Computed values

| compound | space group | case | theory | remark | result | experiment |
|---|---|---|---|---|---|---|
| Zr2GeSiO8 | C2/m | - | B3PW91 | - | calculated E_g (direct) 3.263 eV | - |
| BaSrS2O8 | R-3 | - | HSE06 | - | calculated E_g (direct) 7.790 eV; m_h* (harmonic average over directions) 2.406 mₑ; Voigt–Reuss–Hill shear modulus 21.17 GPa; Hill Young's modulus E_H 54.80 GPa; second-order elastic constant C11 75.90 GPa; second-order elastic constant C12 36.28 GPa | - |
| ZnPb4S2Te3 | R3m | - | r2SCAN | - | calculated E_g (direct) 1.014 eV | - |
| MgSnO3 | C2/m | - | GW (G0W0 from r2SCAN) | - | calculated E_g (direct) 4.565 eV | - |
| Al7P3As4 | R3m | - | HSE06 | - | calculated E_g (direct) 2.868 eV; m_h* (harmonic average over directions) 0.380 mₑ | - |
| Ga2Se3 | Cc | on the lattice of Ga2S3 | HSE06 | - | calculated E_g (direct) 2.122 eV | unstrained Ga2Se3 (β, Cc): band gap = 1.98 eV (300 K, electrical) |
| AlB2N3 | P3m1 | at 2.5 GPa | MN12-SX | - | calculated E_g (direct) 5.927 eV | - |
| LiInS | Cmcm | - | HISS | - | calculated E_g (direct) 0.859 eV; m_h* (harmonic average over directions) 0.166 mₑ | - |
| In3AlP4 | I-42m | on the lattice of In3AlAs4 | MVS | - | calculated E_g (direct) 1.779 eV | In3AlP4 (alloy, P63mc): band gap = 2.05 eV (nanostructure, 300 K, cathodoluminescence) |
| 3R-molybdenum disulfide | - | +3% uniaxial strain along [11-20] | GFN1-xTB (tight binding) | doubtful: it relaxed to a cell whose proportions differ from the given one's by over 8% | calculated E_g (direct) 1.245 eV | - |
| Cu2CdGeSe2Te2 | C2 | - | HSE06 | - | calculated E_g (direct) 0.745 eV; m_h* (harmonic average over directions) 0.208 mₑ | - |
| SbI3Br2Cl6 | P-1 | at 1.5 GPa | rVV10 | - | calculated E_g (direct) 0.495 eV | - |